First-principles data

We ran evGW0 on CaLa2Se4 (space group I-42d) and found that its computed E_gap is 3.5 eV. When Hg2NiTeO6 (space group R-3) is calculated with HSE06 hybrid DFT, the computed E_gap is 1.8 eV. When Bi12SnO20 (space group I23) is calculated with HSE06 hybrid DFT, the computed E_gap is 3.6 eV. Experimentally, Bi12SnO20 (I23) has a band gap of 2.86 eV (powder, 295 K, diffuse reflectance). We ran HSE06 hybrid DFT on AgBi11In20Se48 (space group P1) and found that its computed E_gap is 1.8 eV. We ran PBE0 on Ba3SrLa8F32 (space group Cm) (spin polarisation off) and found that its computed E_gap is 10.0 eV. When Li5TaO5 (space group C2/m) (start: r²SCAN) is calculated with GW (G0W0@r2SCAN), the computed E_gap is 6.4 eV. When V12Ga3C8 (space group P63/mcm) is calculated with r2SCAN meta-GGA, the computed E_gap is 0.0 eV. When YInN2 (space group Pna21) is calculated with HSE06 hybrid DFT, the computed E_gap is 2.6 eV. When lanthanum beryllate (space group C2/c) is calculated with DFT (PBEsol), the computed E_gap is 3.9 eV. We ran G0W0 with spin-orbit coupling on Sb3O2F5 (space group P2/c) and found that its computed E_gap is 6.1 eV. We ran r2SCANh on Ga7Al24AsN32 (space group Cm) and found that its computed E_gap is 2.6 eV. We ran HSE06 hybrid DFT on 1T-GeTe2 (space group P-3m1) and found that its computed E_gap is 0.0 eV. Experimentally, GeTe2 (phase not stated) has an optical gap of 0.84 eV (film, annealed at 80 °C, partly crystallised, Tauc plot). When melilite-type Ba2ZnGe2O7 is calculated with HSE06 hybrid DFT, the computed E_gap is 5.1 eV. When Al16Ti7RuO40 (space group Fmm2) is calculated with r2SCAN meta-GGA, the computed E_gap is 0.7 eV. When InGeSe (space group R-3m) is calculated with DD-RSH-CAM with spin-orbit coupling, the computed E_gap is 0.9 eV. We ran HSE06 hybrid DFT on BaO3 (space group Aea2) and found that its computed E_gap is 4.3 eV.